Task: estimate the PET-OMAD-S (machine-learned potential) result for rhombohedral Hg$_3$Sn$_2$Se$_4$Te [R3m, no. 160].
Answer: E$_{form}$ -0.25 eV per atom

Task: estimate the BLYP result for Zr4S7Te [R3m].
Answer: E$_{form}$ -1.53 eV per atom

Task: estimate the DFT-PBEsol result for triclinic MgZn$_3$Ge$_4$As$_8$ [P1, no. 1].
Answer: E$_{form}$ -0.14 eV per atom

Task: estimate the DFT-HSE06 result for trigonal RbInAsH [P3m1, no. 156].
Answer: E$_{form}$ -0.39 eV per atom

Task: estimate the AM05 result for orthorhombic Ti$_2$NbAl$_2$ [Amm2, no. 38] (remark: doubtful: it includes the strain energy of another functional's geometry).
Answer: E$_{form}$ -0.24 eV per atom

Q: What does DFT-r2SCAN give for hexagonal SrPt$_3$Sn$_2$ [P6/mmm, no. 191]?
A: The E$_{form}$ is -0.67 eV per atom.

Task: estimate the DFT-r2SCAN result for orthorhombic GeC$_3$ [Imm2, no. 44].
Answer: E$_{form}$ 0.67 eV per atom

Q: What does MACE-MPA-0 (machine-learned potential) give for tetragonal Pd$_2$NiSn [P4/mmm, no. 123]?
A: The E$_{form}$ is -0.36 eV per atom.

Q: What does RPA@PBEsol give for B2 ZnMn [Pm-3m] (remark: doubtful: it includes the strain energy of another functional's geometry)?
A: The E$_{form}$ is -0.03 eV per atom.

Task: estimate the DFT-HSE06 result for SnPb4Ge5 [R3m].
Answer: E$_{form}$ 0.22 eV per atom

Task: estimate the SevenNet-l3i5 (machine-learned potential) result for tetragonal Li$_5$PS [P4/mmm, no. 123].
Answer: E$_{form}$ -0.94 eV per atom

Q: What does DFT-PBEsol give for Ta2NbV3C3 [P3m1]?
A: The E$_{form}$ is -0.53 eV per atom.

Q: What does MS-PBEl give for monoclinic BiSI [C2/m, no. 12] (remark: doubtful: it includes the strain energy of another functional's geometry)?
A: The E$_{form}$ is -0.32 eV per atom.
In experiments on BiSI (Pnma), the formation enthalpy is -116.3 kJ/mol (powder, 298 K, decomposition pressure measurements).

Q: What does DFT-r2SCAN give for rhombohedral Cs$_3$K$_2$LiSb$_2$ [R-3m, no. 166]?
A: The E$_{form}$ is -0.60 eV per atom.

Q: What does BEEF-vdW give for cubic Zn$_6$Ag$_2$B [Fm-3m, no. 225]?
A: The E$_{form}$ is 0.19 eV per atom.

Task: estimate the DFT-HSE06 result for monoclinic AgHg$_2$GaSe$_3$S [Cm, no. 8].
Answer: E$_{form}$ -0.44 eV per atom

Q: What does DFT-r2SCAN give for orthorhombic Pb$_3$SeO$_4$I$_2$ [Amm2, no. 38]?
A: The E$_{form}$ is -1.02 eV per atom.

Task: estimate the OFR2 result for monoclinic HfTiSe$_4$ [C2/m, no. 12] (remark: doubtful: it includes the strain energy of another functional's geometry).
Answer: E$_{form}$ -1.33 eV per atom

Task: estimate the BEEF-vdW result for orthorhombic Ti$_3$Mo [Cmcm, no. 63].
Answer: E$_{form}$ -0.03 eV per atom

Q: What does BEEF-vdW give for LaV2Si2C [P4/mmm]?
A: The E$_{form}$ is -0.61 eV per atom.

Task: estimate the PET-MAD-S 1.6+D3(BJ) (machine-learned potential) result for NaYPoTe [R-3m].
Answer: E$_{form}$ -1.46 eV per atom

Task: estimate the RPA@r2SCAN result for half-Heusler ScPdBi.
Answer: E$_{form}$ -0.91 eV per atom

Q: What does DFT-r2SCAN give for TiMoN [P4/mmm]?
A: The E$_{form}$ is -0.98 eV per atom.

Task: estimate the LAK result for K2ThI5Br [Cm, monoclinic] (remark: doubtful: it includes the strain energy of another functional's geometry).
Answer: E$_{form}$ -1.81 eV per atom

Task: estimate the r2SCAN+D4 result for rhombohedral SrCdS$_2$O$_8$ [R-3, no. 148].
Answer: E$_{form}$ -2.02 eV per atom

Task: estimate the TM result for rock salt GaP [Fm-3m, no. 225].
Answer: E$_{form}$ -0.05 eV per atom
In experiments on GaP (sphalerite, F-43m), the formation enthalpy is -24.4 kcal/mol (298 K, dissociation pressure).

Q: What does DFT-r2SCAN give for PrInSe2 [Amm2]?
A: The E$_{form}$ is -1.62 eV per atom.

Task: estimate the DFT (LDA) result for rhombohedral NaRhS$_2$ [R-3m, no. 166].
Answer: E$_{form}$ -0.91 eV per atom

Q: What does PET-OMAD-S (machine-learned potential) give for monoclinic VIr [P2$_1$/m, no. 11] (remark: doubtful)?
A: The E$_{form}$ is -0.50 eV per atom.

Q: What does r2SCAN+rVV10 give for monoclinic SbPTeSe$_2$ [Cm, no. 8]?
A: The E$_{form}$ is -0.06 eV per atom.

Task: estimate the r2SCAN+SOC result for orthorhombic In$_2$PdClBr$_3$ [Amm2, no. 38].
Answer: E$_{form}$ -0.74 eV per atom

Task: estimate the DFT (LDA) result for Ti3MoCN [Imm2, orthorhombic] (remark: doubtful: it includes the strain energy of another functional's geometry).
Answer: E$_{form}$ -0.97 eV per atom